Task: estimate the AM05 result for a neutral H interstitial in HfZrSi2O8 [I-4m2] (36-atom cell, from the pure elements) (remark: doubtful: it includes the strain energy of another functional's geometry).
Answer: energy of formation 2.7 eV

Task: estimate the PBE result for a (11-20) slab of Al2CTe [R3m] (thickness t = 9.2 Å).
Answer: E_surf 0.4 J/m^2

Task: estimate the MACE-MPA-0 (machine-learned potential) result for a neutral Li interstitial defect in In2GaSb3 [P3m1] (24-atom cell, chemical potentials of the pure elements).
Answer: energy of formation -0.3 eV

Measurements on TiNI (Pmmn) find a volume of 20.68 Å³/atom (diffraction).
Task: estimate the PBE+D3(BJ) result for α-TiNI [Pmmn].
Answer: mean atomic volume 20 Å³/atom

Q: What does PBE give for a S-for-O substitution (next to 2 Zr) in ZrTiO4 [Pmc21] (site fraction 1/16)?
A: The lattice parameter along the a axis is 3.887 Å, the lattice constant b is 9.404 Å, the cell length c is 6.025 Å, the mean distance between the dopant and its 2 nearest neighbours is 2.456 Å and the change in cell volume per atom is -3.321 %.

Q: What does PBEsol+U give for a Ga-for-Si substitution in TiSiO4 [C2] (site fraction 1/6) (remark: doubtful)?
A: The total spin moment ms of the cell is 0.975 μ_B.

Q: What does PBEsol give for Pb substituting for Na in NaLiTaNbO6 [R3] (1 in 4)?
A: The theoretical largest spacing between adjacent energy levels near the Fermi level is 2.337 eV and the theoretical HOMO-LUMO gap is 0.000 eV.

Q: What does r2SCAN give for a (010) slab of GeSi2 [Imm2] (11.7 Å slab, dangling bonds saturated with H)?
A: The centre-to-centre vertical distance between the film's highest and lowest atoms other than hydrogen is 9.666 Å and the shortest distance between non-H atoms is 2.346 Å.

Q: What does PBEsol give for a neutral missing Na atom in K4Na2Al2As3P [P1] (24-atom cell, chemical potentials of the pure elements) (remark: doubtful: it includes the strain energy of another functional's geometry)?
A: The energy of formation is 1.6 eV.

Q: What does HSE06+D3(BJ)-ATM give for Mg4SnSi3N8 [P3m1]?
A: The theoretical bandgap energy is 2.1 eV.

Q: What does PBEsol give for a neutral missing N atom in Ge2N2O [Cm] (supercell of 30 atoms)?
A: The total spin moment ms of the cell is 0.998 μ_B and the largest atomic spin magnetic moment is 0.173 μ_B.

Q: What does PBE give for a (010) slab of MgCd4STe4 [Cm] (thickness t = 4.6 Å)?
A: The E_surf is 0.2 J/m^2.

In experiments on BeO (P63mc), the electron affinity is 1.5 eV.
Task: estimate the PBE result for the (11-20) surface of wurtzite BeO [P63mc] (8.1 Å film).
Answer: conduction band minimum below the vacuum level 0.4 eV

Task: estimate the SevenNet-l3i5 (machine-learned potential) result for an I-for-Te substitution in Mg4S3Te [P3m1] (site fraction 1/4).
Answer: substitution energy E_sub -0.3 eV

Task: estimate the PBEsol result for a (10-10) film of CrSb (around 10 angstroms thick, outermost antimony swapped out for phosphorus).
Answer: net magnetic moment μ 1.5 μ_B/atom

Q: What does PBE give for a sheet of CdTeMoO6 [P-421m] (number of layers: 1) (remark: doubtful)?
A: The hole effective mass (harmonic mean over directions) is 2.410 m0.

Task: estimate the HSE06@PBE result for Sn2Ge3Si3 [P1].
Answer: theoretical largest spacing between adjacent energy levels near the Fermi level 0.703 eV and theoretical HOMO-LUMO gap 0.703 eV

Task: estimate the PBE+D3(BJ) result for a sheet of W2S3Se [Pm] (number of layers: 1) (remark: doubtful).
Answer: conduction band minimum below the vacuum level 3.5 eV

Task: estimate the PBEsol result for C substituting for N in Ti4BNS2 [P-3m1] (1 in 4).
Answer: density of states N(E) averaged over approximately EF ± 0.4 eV 0.310 states/eV per atom

Experiment gives bulk In2O3 (corundum (α), R-3c) an optical gap of 3.7 eV.
Q: What does rVV10 give for a (0001) slab of corundum-type In2O3 [R-3c] (thickness t = 9.7 Å)?
A: The theoretical bandgap energy is 1.3 eV.

Task: estimate the PBE+D3(BJ) result for a (001) slab of RbSO2F [P21/m] (thickness t = 6.8 Å).
Answer: theoretical Eg (direct) 4.473 eV

Task: estimate the LDA result for the (11-20) surface of Mg2PCl [P-6m2] (4.5 Å film).
Answer: VBM depth below vacuum 5.5 eV

Q: What does r2SCAN+D3(BJ) give for a sheet of rhombohedral BiI3 [R-3] (2-layer)?
A: The average distance from each atom to its closest neighbor is 3.089 Å, the out-of-plane distance between the outermost atoms is 10.65 Å and the average layer-to-layer distance is 7.031 Å.

Q: What does PBEsol give for a neutral missing Ga atom in GaSnTe2 [P4/mmm] (supercell of 32 atoms)?
A: The density of states N(E) averaged over approximately EF ± 0.4 eV is 0.453 states/eV per atom.

Q: What does SevenNet-l3i5 (machine-learned potential) give for a neutral missing C atom in Si3CGe2 [P3m1] (24-atom cell, chemical potentials of the pure elements)?
A: The energy of formation is -0.8 eV.

Task: estimate the PBEsol result for PbSb2O6-type SrSb2O6 [P-31m].
Answer: theoretical Eg (direct) 3.233 eV

Task: estimate the PET-OMAD-S+D3(BJ) (machine-learned potential) result for BiSb3Se2Te2S2 [Cm].
Answer: G_VRH 20.36 GPa, modulus of elasticity (Hill average) 52.55 GPa, max. Γ phonon freq. (computed cell) 227.2 cm-1, E_mix (ref. BiSb3Se2Te4 and BiSb3Se2S4, both Cm) 36.75 meV per atom and Poisson's ratio (Hill) 0.290

Q: What does r2SCAN+SOC give for HfW5N6 [P-31m]?
A: The density of states N(E) averaged over approximately EF ± 0.4 eV is 0.406 states/eV per atom.

Task: estimate the PBEsol result for a (010) slab of SnSi3CGe3 [Cm] (thickness t = 7.7 Å).
Answer: E_surf 1.1 J/m^2

Task: estimate the PBEsol result for a neutral missing O atom (site 1 of 5) in MgZn7O8 [Amm2] (32-atom cell, chemical potentials of the pure elements).
Answer: energy of formation 3.8 eV

Task: estimate the LDA result for a (010) slab of IrAgTe4 [P21/c] (thickness t = 6.6 Å).
Answer: theoretical Eg (direct) 0.313 eV

Task: estimate the LDA result for a (11-20) slab of Zn5S3Se2 [R3m] (thickness t = 7.7 Å).
Answer: conduction band minimum below the vacuum level 3.9 eV